DFT results

According to DFT (r2SCAN), Ag2ZrSSe2 in #36 has a ΔHf of -0.8 eV per atom. According to PET-MAD-S 1.6 (machine-learned potential), Zr4TiTaN6 in #38 (-2% equibiaxial strain in (100)) has an average volume per atom of 11 Å^3/atom. At the DFT (PBEsol) level, CoGaGe in #62 (-2.25% equibiaxial strain in (001)) shows a density of electronic states g(E) within roughly 0.4 eV on either side of the Fermi level of 0.580 states/eV per atom, a strain energy of 8.810 meV per atom and an average in-plane stress (tensile positive) of -4.684 GPa. According to DFT (r2SCAN), Mn3Fe3PtNi in #99 has an average volume per atom of 13 Å^3/atom. Experimentally, unstrained Bi2O2Se (I4/mmm) has an electron mass of 0.13 m_e (in the basal plane, Shubnikov-de Haas oscillations). At the LAK level, Bi2O2Se in I4/mmm (+0.75% uniaxial strain along [100]) (remark: doubtful: the result may have an error that comes from the set-up or the analysis) shows a me* of 0.19 mₑ. According to DFT (PBEsol), NaUS4 in R-3m has an average volume per atom of 22 Å^3/atom. According to hybrid DFT (HSE06), cesium hexachlorouranate(IV) in #164 has a total magnetic moment per atom of 0.2 μB per atom. As measured, Al (Fm-3m) has a bulk modulus of 76 GPa (polycrystal, average value). According to PET-OMat-S (machine-learned potential), face-centered cubic aluminum has a bulk elastic modulus of 76 GPa. At the HSE06+D3(BJ) level, SiSSe in #25 shows a ΔHf of -0.6 eV per atom. At the HSEsol level, NaLaHf2O6 in #123 shows a calculated lowest direct band-gap energy E_dir of 5.265 eV. At the r²SCAN+rVV10 level, C4H10N4O2 in P21/c shows a calculated energy band gap of 4.7 eV. In experiments on Ba2SnO4 (I4/mmm), the volume is 16.17 Å³/atom (diffraction). At the r²SCAN+SOC level, Ruddlesden-Popper barium orthostannate in #139 shows an average volume per atom of 16 Å^3/atom. At the DFT (r2SCAN) level, VAu4 in #87 (++− spin pattern) shows a calculated energy band gap of 0.0 eV. At the PET-OMat-S (machine-learned potential) level, Mg2Hg3SSe4 in R3m shows a ΔHf of -0.6 eV per atom. At the DFT (r2SCAN) level, CrPt2Sn in Fm-3m (remark: not the ground state; without LO-TO splitting) shows a maximum zone-center phonon frequency (no LO-TO splitting) of 196 cm-1. At the DFT (PBEsol) level, Ga2Al2PAs3 in P3m1 (remark: doubtful) shows a me* of 0.12 mₑ. At the MVS level, Al6Si5 in #167 (+2% axial strain along [0001] at fixed cross-section) shows a me* of 0.49 mₑ. According to DFT (PBEsol), SbSO in #139 has a density of electronic states g(E) within roughly 0.2 eV on either side of the Fermi level of 0.099 states/eV per atom. At the PBEsol0 level, AuBiTe in #15 shows a calculated lowest direct band-gap energy E_dir of 1.376 eV. According to BEEF-vdW, InGeP in #186 (remark: doubtful: it relaxed to a cell whose proportions differ from the given one's by over 8%) has a 589 nm reflectivity of 63.47 %, a refractive index at a wavelength of 589 nm of 3.907, a k at 589 nm of 4.324, a refractive index at a wavelength of 193 nm of 0.606 and a k at 193 nm of 2.207. At the MACE-MPA-0 (machine-learned potential) level, SnGe2SSe2 in Imm2 shows a minimum optical phonon frequency ω_min at the Γ point (imaginary modes negative) of -99.37 cm-1. At the HSE12s level, Ca8Co in #225 (uniaxially strained by +0.75% along [110]) shows a strain energy of 0.222 meV per atom and a stress along the uniaxial loading direction (positive for tension) of 0.223 GPa. At the DFT (PBEsol) level, CsScH2P2O8 in #14 (uniaxially strained by +3% along [100]) shows a calculated lowest direct band-gap energy E_dir of 4.975 eV. According to DFT (r2SCAN), Li2US3 in #12 (remark: doubtful: it includes the strain energy of another functional's geometry) has a ΔHf of -1.7 eV per atom. Experimentally, HgGa2S4 (I-4) has a volume of 22.21 Å³/atom (diffraction). At the DFT (r2SCAN) level, defect chalcopyrite mercury thiogallate in #82 shows an average volume per atom of 23 Å^3/atom. According to PBEsol+SOC, SmSnO in #129 (with the lattice vectors of LuSnO) has a density of electronic states g(E) within roughly 0.2 eV on either side of the Fermi level of 2.388 states/eV per atom, a highest spin moment of any atom of 5.086 μB and a magnitude of the largest atomic orbital magnetic moment of 2.013 μB. According to DFT (r2SCAN), TiPtAg2 in P21/m has a crystal density of 11.60 g/cm^3, a ⟨dNN⟩ of 2.648 Å, a unit cell dimension a of 4.843 Å, a unit cell dimension b of 4.674 Å, a lattice parameter c of 5.804 Å and an angle between the a and c axes of the conventional cell of 91.82 degrees. According to PET-MAD-S 1.6 (machine-learned potential), Pd5Zn3 in #65 has an average volume per atom of 14 Å^3/atom. According to DFT (PBEsol), Mn2Ni4PtPd in #47 ((001) in-plane biaxial strain of +2.25%, no out-of-plane cell relaxation) has a density of electronic states g(E) within roughly 0.2 eV on either side of the Fermi level of 0.982 states/eV per atom, a spin polarization around the Fermi energy of 5.42 %, a highest spin moment of any atom of 3.455 μB, a strain energy of 15.43 meV per atom and an average in-plane stress (tensile positive) of 8.849 GPa. According to DFT (r2SCAN), Rh5Cu2 in #71 (uniaxially strained by -2.4% along [001]) has a calculated energy band gap of 0.0 eV. At the GAM level, MgLa2ZrO6 in #148 ((0001) in-plane biaxial strain of +1.5%, no out-of-plane cell relaxation) (remark: doubtful) shows a me* of 8.94 mₑ. At the optB88-vdW level, Al2B2NAs3 in #38 (with the lattice vectors of Ga2B2NAs3) shows a density of electronic states g(E) within roughly 0.2 eV on either side of the Fermi level of 0.140 states/eV per atom.